When KCaF3 (space group Pnma) is calculated with GGA-PBE, the calculated density is 2.62 g/cm^3, the energy relative to competing phases is -18 meV/atom and the cohesion energy is 4.71 eV per atom. Experimentally, KCaF3 (Pnma) has a density of 2.67 g/cm³ (single crystal, laser host, lightly Yb-doped).
When NiNa5S4 (space group P21/m) is calculated with r²SCAN, the highest magnetic moment on any atom is 1.59 Bohr magnetons, the magnetic polarization J is 0.00 T and the E(lowest non-FM order) − E(FM) is -32 meV per magnetic atom.
We ran r²SCAN on L21 InCu2Gd and found that its volume per atom is 18.3 Å^3/atom. As measured, it has a volume of 18.32 Å³/atom (diffraction).
We ran r²SCAN on FeCuO2 (space group P41212) and found that its theoretical direct gap Eg^dir is 1.26 eV.
We ran r²SCAN on YOsB2 (space group Pnma) and found that its formation energy from the elements is -0.62 eV per atom.
When NaBO2 (space group R-3c) is calculated with GGA-PBEsol, the volume per atom is 10.9 Å^3/atom. Experiment gives it a volume of 11.08 Å³/atom (diffraction).
When Ir3As2P4 (space group P21/c) is calculated with r²SCAN, the modulus of elasticity in shear is 131 GPa and the Young's modulus E is 321 GPa.
We ran a learned potential, quasi-harmonic to first order, on a structure that the potential relaxed and DFT didn't on Mn2GdNa3O6 (space group P-1) and found that its orientationally averaged coefficient of linear thermal expansion α at 300 K from a machine-learned interatomic potential is 16.6 ppm/°C, its mean αL (ML potential, 300–1000 K) is 18.1 ppm/°C, its thermodynamic Grüneisen parameter at 300 K computed with a machine-learned interatomic potential is 1.45 and its thermal pressure coefficient at 300 K from a machine-learning potential is 4.08 MPa/K.